Calculations on cubic lead titanate (Pm-3m, cubic) (at 4 gigapascals) with DFT (LDA) yield a theoretical bandgap of 1.54 eV. With HSE06@PBE, we obtain for WSSe (P-3m1, trigonal) ((0001) biaxial strain, ε = +2.4%) a theoretical bandgap of 1.14 eV. In experiments on WSSe (P3m1), the optical gap is 1.89 eV (film, 1 layer, 4 K, reflectance contrast and photoluminescence). Calculations on Ga3PAs2 (Cm) (Imm2 order) with HSE06@PBE yield a theoretical bandgap of 1.67 eV. Calculations on Fe3Co (P4/mmm, tetragonal) with DFT-PBE yield a theoretical bandgap of 0.00 eV.